Computed values

formula & symmetry & system & theory & remark & result & experiment \\
\hline
MnCo₇ & P6̄m2 & - & MEAM (force field) & without LO-TO splitting & highest zone-center phonon 266 cm-1 & - \\
FeGaO3 & P63/mmc & spins parallel & LDA & - & magnetic moment 0.97 μB/atom & FeGaO3 (orthorhombic Pc2_1n, Pna21): saturation moment per atom = 0.09 μB (ceramic, 5 K, vibrating sample magnetometry) \\
CaRh3Sn2 & P6/mmm & - & PET-MAD-S 1.6 (machine-learned potential) & - & lowest optical phonon at the zone centre (negative if imaginary) -53.27 cm⁻¹ & - \\
ordered Rb₀.₅Na₂.₅As & Immm & (010) plane strained biaxially by +0.5% & PBEsol & - & energy relative to the unstrained cell 0.015 meV/atom; mean in-plane stress, positive in tension 0.169 GPa & - \\
Hf₅CrN₆ & C2/m & - & PBEsol & not the ground state; doubtful & magnetic moment 0.20 μB/atom & - \\
LiSeO₄ & P1̄ & - & PBEsol & - & formation energy -0.99 eV/atom & - \\
BaCoBi₂ & Cmcm & antiferromagnetic order between adjacent (001) planes & PBEsol & - & magnetic moment 0.00 μB/atom & - \\
MgSc2SiO6 & P-6m2 & - & rigid-ion Morse (force field) & without LO-TO splitting & highest zone-center phonon 988 cm-1 & - \\
Cs₂AuI₃Br₂ & P1̄ & - & LC-ωPBE & - & calculated band gap 4.36 eV & - \\
Rb₂LaBiS₄ & P2/m & - & MGGAC & - & electron effective mass 0.47 m_e & - \\
TiSn2PtS8 & Cm & on the lattice of TiSn2PtSe8 & rev-vdW-DF2 & - & calculated band gap 0.00 eV & - \\
ScHfIn₄ & F4̄3m & - & PBEsol & - & volume 22.0 Å³/atom & - \\